[DFT (PBEsol)] HgCrF6 (R-3): electronic DOS in a window of about ±0.2 eV centered on the Fermi energy = 0.820 states/eV per atom, spin polarization ratio near the Fermi energy = 100 %, largest local magnetic moment (spin contribution) = 1.689 Bohr magnetons
[DFT (PBEsol)] wurtzite zinc oxide, (10-10) plane strained biaxially by -1%: average volume per atom = 11.7 Å³ per atom; vs lab value: unstrained ZnO (P63mc): volume 11.90 Å³/atom (293 K, diffraction)
[r2SCAN meta-GGA] In6P4SbAs (Cm), (010) plane strained biaxially by +1.5%: strain-induced change in total energy = 4.536 meV/atom, average in-plane stress (σxx + σyy)/2 (tensile > 0) = 1.729 GPa
[PET-OMat-S (machine-learned potential)] Pb4Cd2S3Se3 (C2/m): G_VRH = 21.42 GPa, aggregate Young's modulus Y (VRH) = 56.49 GPa, isotropic Poisson ratio (VRH) = 0.319, polycrystalline longitudinal sound velocity = 3.329 km/s, polycrystalline shear wave velocity = 1.717 km/s, θD^el = 192.2 K
[r²SCAN+D4+SOC] KMg2Cd2As3 (R-3m): average volume per atom = 25.3 Å³ per atom
[DFT (PBEsol)] TiRhCuAl (F-43m): electronic DOS in a window of about ±0.2 eV centered on the Fermi energy = 0.802 states/eV per atom, average electron speed at the Fermi level = 2.834 10⁵ m/s, G_VRH = 55.40 GPa, aggregate Young's modulus Y (VRH) = 150.6 GPa, stiffness matrix element C11 = 211.7 GPa, stiffness matrix element C12 = 162.2 GPa
[r²SCAN+D3(BJ)] Bi3S3O2 (I4/mmm), uniaxially strained by +3% along [100], zero transverse strain: min. optical phonon freq. at Γ (imag. as negative) = -72.51 cm^-1
[HSE06 hybrid DFT] rhombohedral potassium niobate: density ρ = 4.610 g/cm³, avg. NN distance rNN = 2.049 angstrom, unit cell dimension a = 5.671 angstrom, unit-cell parameter c = 6.983 angstrom, mean distance between the potassium site and the 12 closest atoms = 2.843 angstrom; vs lab value: KNbO3 (rhombic, Amm2): density 4.64 g/cm³
[HSE06+D3(BJ)] Ti2PtS3Se3 (P3m1): average volume per atom = 19.3 Å³ per atom
[DFT (PBEsol)] MnP-type WP (Pnma), +2% uniaxial strain along [100]: electron-phonon mass enhancement parameter λ = 0.442, conduction-electron mean free path at 300 K = 4.744 nm; vs lab value: unstrained WP (Pnma): electron–phonon coupling constant 0.453 (single crystal, by McMillan's formula, McMillan formula)
[AM05] ScCoNiB2 (I-4m2): average volume per atom = 9.9 Å³ per atom
[r2SCAN meta-GGA] LaTiGaGe2 (I-4m2): directionally averaged bare plasma frequency = 1.974 eV, unscreened plasma energy in the basal plane = 1.965 eV, bare c-axis plasma frequency ωp,c = 1.992 eV, direction-averaged resistivity scaling figure of merit (ρ0λ) = 33.92 10⁻¹⁶ Ω m², in-plane ρλ product = 33.53 10⁻¹⁶ Ω m², product of resistivity and electron mean free path along the c direction = 34.73 10⁻¹⁶ Ω m²
[r2SCAN meta-GGA] NbIr (Cmmm): theoretical band gap Eg = 0.00 eV; vs lab value: NbIr (phase not stated): band gap 0 eV (a metal, no gap)
[r²SCAN+SOC] HfPt2S2Se4 (C2/m): theoretical band gap Eg = 0.83 eV
[r²SCAN+rVV10] Ta4Si3GeS4 (I-42m): min. optical phonon freq. at Γ (imag. as negative) = 72.56 cm^-1
[DFT-LDA] HgMg3S4 (R3m): effective mass of electrons = 0.18 m_0
[r²SCAN+rVV10] CsNaCrCl6 (P312) (remark: doubtful: the run may have ended in a false, metastable or unconverged electronic or spin state): electronic DOS in a window of about ±0.2 eV centered on the Fermi energy = 0.854 states/eV per atom, spin polarization ratio near the Fermi energy = 90.19 %
[GW (G0W0@HSE06)] calcium zinc oxysulfide (P3m1): theoretical band gap Eg = 4.61 eV; vs lab value: CaZnOS (P63mc): band gap 4.27 eV (powder, diffuse reflectance)
[r2SCAN meta-GGA] SrNiRuGe2 (I-4m2), -3% biaxial strain in the (001) plane: electronic DOS in a window of about ±0.2 eV centered on the Fermi energy = 0.302 states/eV per atom, strain-induced change in total energy = 18.29 meV/atom, average in-plane stress (σxx + σyy)/2 (tensile > 0) = -4.989 GPa
[r2SCAN meta-GGA] Bi2S2Se (Immm): effective mass of electrons = 0.18 m_0
[MACE-MPA-0 (machine-learned potential)] La3ScS (Pm-3m): average volume per atom = 34.2 Å³ per atom
[PET-OMat-S (machine-learned potential)] Nb3NiMo4 (P4/mmm): stiffness matrix element C44 = 47.23 GPa, isotropic Poisson ratio (VRH) = 0.365, polycrystalline longitudinal sound velocity = 5.627 km/s, polycrystalline shear wave velocity = 2.595 km/s, θD^el = 344.9 K
[SevenNet-l3i5 (machine-learned potential)] AlB3Sb3As (Pm): min. optical phonon freq. at Γ (imag. as negative) = 64.33 cm^-1
[DFT (PBEsol)] Hg2SeTe (R3m): electronic DOS in a window of about ±0.2 eV centered on the Fermi energy = 0.489 states/eV per atom, average electron speed at the Fermi level = 5.026 10⁵ m/s
[r2SCAN meta-GGA] BaSrCd4N4 (C2/m): density ρ = 7.035 g/cm³, avg. NN distance rNN = 2.420 angstrom, unit cell dimension a = 15.03 angstrom, cell parameter along the b axis = 3.844 angstrom, unit-cell parameter c = 6.661 angstrom, conventional unit-cell parameter β = 116.3 deg
[MN12-L] Zr3S2Se4 (R3), +2% uniaxial deformation along [0001]: theoretical minimum direct band gap = 1.537 eV
[r2SCAN meta-GGA] PdPt7In4 (P-1): avg. distance from Pt to its 12 NNs = 2.871 angstrom
[mBJ] CaPb2TeO6 (C2/m): effective mass of electrons = 0.47 m_0
[DFT (PBEsol)] Mg2CdZnTe4 (P-4m2), 3 GPa: theoretical band gap Eg = 1.66 eV
[vdW-DF2] Li2Bi2O2SSe (P4mm): theoretical band gap Eg = 1.12 eV
[HSE06 hybrid DFT] half-Heusler HfRhAs: theoretical band gap Eg = 1.05 eV
[PBEsol+D3(BJ)] NaCaCdSb (F-43m) (remark: doubtful: the gap is so narrow that the bands may be inverted): orientationally averaged effective hole mass (harmonic average) = 0.548 m_0